First-principles data

crystal; space group; system; functional; remark; result; expt.
ordered Sc0.5Al0.5N; R-3m; +1% biaxial strain in the (11-20) plane; GGA-PBE; -; "hole effective mass mh* harmonically averaged over directions 0.475 m₀; strain energy 2.971 meV atom⁻¹; mean in-plane normal stress in the tension-positive convention 4.898 GPa"; -
W3Ta3Co7; R3m; -; PET-OMat-S (machine-learned potential); -; "G_Hill 108.4 GPa; Young's modulus (Voigt–Reuss–Hill average) 281.9 GPa; stiffness matrix element C11 393.2 GPa; stiffness matrix element C12 154.4 GPa; stiffness matrix element C13 144.3 GPa; stiffness matrix element C33 439.5 GPa"; -
Ga7P4As2Sb; R3m; -; PET-OMAD-S+D3(BJ) (machine-learned potential); -; lowest zone-center optical phonon frequency (negative if imaginary) 31.91 cm^-1; -
CrNbN2; R-3m; at 20 GPa; GGA-PBEsol; -; volume 8.9 A^3/atom; -
LiAgCO3; P1; P1 order with 67% unlike pairs; PBEsol+D3; doubtful: it relaxed to a cell whose proportions differ from the given one's by over 8%; calculated bandgap energy 1.79 eV; -
wurtzite CdS; P63mc; +1% biaxial strain in the (0001) plane; CHGNet 0.3.0+D3(BJ) (machine-learned potential); -; lowest zone-center optical phonon frequency (negative if imaginary) 46.40 cm^-1; -
purple plague (AuAl2); Fm-3m; -1.6% uniaxial strain along [001]; PBE+D3(BJ); -; "DOS near EF (about ±0.2 eV) 0.300 states/eV per atom; ⟨vF⟩ 10.83 10⁵ m/s; strain energy 0.998 meV atom⁻¹; σ_uniaxial (tensile > 0) -1.187 GPa"; -
Sr2TiTaO6; P4/mmm; +4.5% shear strain between [110] and [001]; GGA-PBE; -; DOS near EF (about ±0.2 eV) 0.204 states/eV per atom; -
La2MoN2O2; P-6m2; at 5 GPa; GGA-PBEsol; doubtful; "DOS near EF (about ±0.2 eV) 0.289 states/eV per atom; spin polarisation in the vicinity of the Fermi level -27.70 %; highest spin magnetic moment among all atomic sites 0.897 μ_B"; -
FePtNi; Imm2; -; GGA-PBEsol; -; "density 13.81 g/cc; average nearest-neighbor distance 2.556 angstrom; unit-cell edge length a 2.645 angstrom; lattice parameter b 3.563 angstrom; c-axis lattice parameter 7.901 angstrom; mean bond length between the Pt site and its 12 nearest neighbours 2.607 angstrom"; -
VO2; I41/amd; -; r²SCAN; -; volume 10.8 A^3/atom; VO2 (P21/c): volume = 9.79 Å³/atom (diffraction)
Ag2GaVTe4; I-4; +3% uniaxial strain along [001]; PBE0; -; magnetization M 0.25 μB/atom; -